compound, space group, system, expt., functional, remark, result
Ba5Sr4Mg, P4/mmm, "(101) surface, 8.6 Å film", -, r²SCAN+SOC, doubtful: it includes the strain energy of another functional's geometry, γ_surf 0.4 J/m^2
La2C2N4ClF, Pm, -, -, DFT-r2SCAN, -, average volume per atom 15 Å³ per atom
Mg2Pt, I4/mcm, "(101) surface plane, 6.3 Å thick", -, DFT-PBEsol, -, γ_surf 1.2 J/m^2
PtCu2, I4_1/amd, "(001) surface plane, 16.7 Å thick", -, HSE12s, -, calculated band gap 0.0 eV
HfNb4N5, I4/m, -, -, HISS, -, calculated band gap 0.0 eV
La3Pd2Si2N3, I4/mmm, "(100) surface plane, 5.8 Å thick", -, DFT-HSE06, -, calculated band gap 0.0 eV
Mg5Pt20Zn13Sn2, I4, close pair, -, DFT-PBEsol, -, electronic DOS in a window of about ±0.4 eV centered on the Fermi energy 0.228 states/eV per atom
CuPAsN, C2, -, -, DFT-PBEsol, -, average volume per atom 14 Å³ per atom
chromium aluminium carbide (Cr2AlC), R3m, -, -, DFT-r2SCAN, -, electronic DOS in a window of about ±0.4 eV centered on the Fermi energy 0.805 states/eV per atom
YMoO3, Pnma, "(100) surface plane, 11.8 Å thick", -, DFT (LDA), not the ground state, magnetic moment per atom 0.3 μB/atom
Na3HgF6, R3, -, -, DFT-r2SCAN, "doubtful: the average over energy may be far from the value at the Fermi level itself, and can even change the other way", electronic DOS in a window of about ±0.4 eV centered on the Fermi energy 0.549 states/eV per atom
rock-salt zirconium monocarbide, -, "Mn-for-Zr substitution, substitution level 1/16", -, DFT-PBEsol, -, electronic DOS in a window of about ±0.4 eV centered on the Fermi energy 0.174 states/eV per atom; spin polarization near EF 2.34 %; net spin magnetization integrated over the cell 2.804 Bohr magnetons; largest single-site spin moment (m_max) 2.501 Bohr magnetons
In3GaPSb3, R3m, "Te-for-P substitution, substitution level 1/4", -, DFT-HSE06, -, electronic DOS in a window of about ±0.4 eV centered on the Fermi energy 0.119 states/eV per atom
W2FeB2, P4/mbm, -, -, PBEsol+DMFT, -, largest long-lived d-shell local moment in the paramagnetic state 1.451 Bohr magnetons; instantaneous d-shell moment (maximum over sites) 2.104 Bohr magnetons
Ti5Cu3, Im-3m, -, -, DFT-r2SCAN, -, ρ 6.044 g cm⁻³; average nearest-neighbor distance ⟨dNN⟩ 2.677 Å; a-axis length 6.182 Å; mean nearest-neighbour (NN) distance of copper for a coordination number of 8 2.677 Å
TiW2NbO8, Imm2, -, -, DFT-PBEsol, -, average volume per atom 11 Å³ per atom
Cs2TeCl4Br2, I4/mmm, "(100) surface plane, 3.8 Å thick", -, DFT-HSE06, -, γ_surf 0.1 J/m^2
La2Rh2Pd, P4/mbm, -, -, PET-MAD-S 1.6 (machine-learned potential), -, E_f -0.7 eV atom⁻¹
chalcostibite copper antimony disulphide, Pnma, -, "a = 6.021, b = 3.802, c = 14.501 Å (orthorhombic chalcostibite, powder XRD, on the paper's own axes), density 5.011 g/cm³ (chalcostibite, calculated from X-ray cell)", DFT-HSE06, -, a-axis length 6.058 Å; b-axis length 3.802 Å; c-axis length 14.56 Å; ρ 4.941 g cm⁻³; average nearest-neighbor distance ⟨dNN⟩ 2.350 Å; mean nearest-neighbour (NN) distance of copper for a coordination number of 4 2.330 Å
tantalum(V) oxide (Ta2O5), Cmcm, "neutral vacant O site (site 2 of 3), 42-atom cell, O-rich growth conditions", -, MACE-MPA-0 (machine-learned potential), -, formation enthalpy 3.1 eV
NaGdSe2, R-3m, "(11-20) surface plane, 4.1 Å thick", -, DFT-HSE06, -, magnetic moment per atom 1.8 μB/atom
Cs2CaCd2S4, C2/m, "(010) surface, 4.2 Å film", -, MS1, -, E_vac − E_CBM 2.2 eV
Sb2Se3, P21/m, "As substituting for Se (site 3 of 3), 1 in 24", -, DFT-PBEsol, doubtful: it relaxed to a cell whose proportions differ from the given one's by over 8%, energy of substitution 0.9 eV
Sc3Ni4Ge4, Immm, "As substituting for Ge (9-fold site), 1 in 12", -, DFT-r2SCAN, -, a-axis length 3.891 Å; b-axis length 6.567 Å; c-axis length 12.83 Å; average of the 9 shortest interatomic distances from the doping site 2.710 Å; lattice volume change on a per-atom basis -0.139 %